TlCu3O2 (R-3m) | SevenNet-l3i5 (machine-learned potential) | E_form: -0.47 eV/atom
tetragonal Cu5Mg2 (I4/mmm, #139) | PBE | E_form: -0.04 eV/atom
Hf2SSe3 (P3m1) | PBE+D3(BJ) | computed minimum direct energy gap: 1.217 eV [expt.: Hf2SSe3 (alloy, P-3m1): band gap 1.35 eV (300 K, optical absorption edge)]
tetragonal SiHfCN (P4/mmm, #123) | PBE | Debye temperature from elastic constants: 532.0 K
InAsS2 (P-6m2) | PBEsol | wavenumber of the lowest-lying optical phonon at the Brillouin zone centre (negative if imaginary): -38.84 cm^-1
hexagonal AgAu (P63/mmc, #194) | PBEsol | E_form: 0.23 eV/atom [expt.: Ag0.5Au0.5 (alloy, Fm-3m): formation enthalpy -0.95 kcal/mol (solid solution)]
orthorhombic ordered Ta0.5Nb0.5O2 (Cmmm, #65), at 12 GPa | PBEsol | cell volume per atom: 11.2 Å^3/atom
monoclinic In5N2As3 (C2, #5), (001)-plane biaxial strain: -1.5% | LAK | energy relative to the unstrained structure: 4.642 meV atom⁻¹ | half-trace of the in-plane stress tensor (compression negative): -1.928 GPa
rhombohedral Al2Sc5N7 (R-3m, #166), +4.5% strain along the [11-20] axis, no transverse cell relaxation | PBE | mean distance to the closest neighbouring atom: 2.179 Å | minimum first-shell coordination distance d_min of Al: 2.100 Å | first-shell Al bond distance (max.): 2.198 Å
rhombohedral Sc2BiLuO6 (R32, #155) | PW91 | E_form: -2.95 eV/atom
α-caustic soda (Cmcm, #63) | PET-OMAD-S+D3(BJ) (machine-learned potential) | cell volume per atom: 9.8 Å^3/atom [expt.: NaOH (P21/m): volume 10.98 Å³/atom (diffraction)]
Mn3Al (Fm-3m) | r2SCAN (remark: not the ground state) | net magnetic moment μ: 1.48 μ_B/atom